{"compound": "NiMnSc2O6", "space_group": "R3", "method": "r2SCAN+U", "calculated band gap [eV]": 2.43}
{"compound": "ScNbCo2Bi2", "space_group": "I-42d", "method": "r2SCAN+rVV10", "mean electron effective mass [electron masses]": 1.41}
{"compound": "TlPb2SbS4", "space_group": "Cm", "method": "r2SCAN, averaged at 300 K", "mean hole mass [mₑ]": 1.06}
{"compound": "SrCaSi2N4", "space_group": "I-4", "system": "wavelength: 1064", "method": "crystal optics for second-harmonic generation (r2SCAN's bands, shifted to HSE06's gap)", "birefringence at 1064 nm": 0.048, "shortest phase-matched harmonic [nm]": 517}
{"compound": "Be7SiN6", "space_group": "Pc", "method": "r2SCAN", "static dielectric constant": 13.0}
{"compound": "Si15N19", "space_group": "C2/m", "method": "r2SCAN", "net magnetic moment [μB per atom]": 0.00}
{"compound": "PbAlI5", "space_group": "P4/n", "method": "r2SCAN+rVV10", "net magnetic moment [μB per atom]": 0.00}
{"compound": "BaSrMoO5", "space_group": "Pna2_1", "method": "r2SCAN", "volume [Å³ per atom]": 14.4}
{"compound": "NaBiTi2O6", "space_group": "P1", "method": "r2SCAN", "electronic permittivity": 5.83, "lowest optical vibration [cm⁻¹]": 46, "highest vibration at Γ, with the longitudinal shift [cm⁻¹]": 891, "largest principal Born charge of Ti [e]": 8.29, "largest principal refractive index": 2.47}
{"compound": "WTe2O7", "space_group": "Pmn2_1", "method": "G₀W₀@r2SCAN (with r2SCAN's spin-orbit coupling added)", "calculated least direct gap by G0W0 with spin-orbit coupling [eV]": 5.06, "calculated excess of the least direct gap over the band gap by G0W0 with spin-orbit coupling [eV]": 0.25}
{"compound": "spinel cadmium indium selenide", "method": "HSE06", "calculated band gap [eV]": 1.07, "lab value": "CdIn2Se4 (P-42m): band gap = 1.55 eV (photocurrent spectral response in a photoelectrochemical cell)"}
{"compound": "Ac2MgAuO6", "space_group": "C2/m", "method": "r2SCAN", "largest atomic moment [μB]": 0.32, "magnetisation [T]": 0.00, "lead of parallel spins over the best other order [meV per magnetic atom]": -2.6}
{"compound": "Zr2Se3S3", "space_group": "Pm", "method": "HSE06+D3", "calculated band gap [eV]": 1.12}
{"compound": "HfTa10O25", "space_group": "P-4m2", "system": "wavelength: 633, thickness: 10", "method": "r2SCAN, from the optical spectrum", "plasma energy of the free electrons [eV]": 2.41}
{"compound": "Na5Li4Ta3S12", "space_group": "P2/c", "method": "HSE06", "net magnetic moment [μB per atom]": 0.00}
{"compound": "sodium tetrachlorogallate", "space_group": "I-4", "method": "r2SCAN+rVV10", "net magnetic moment [μB per atom]": 0.00}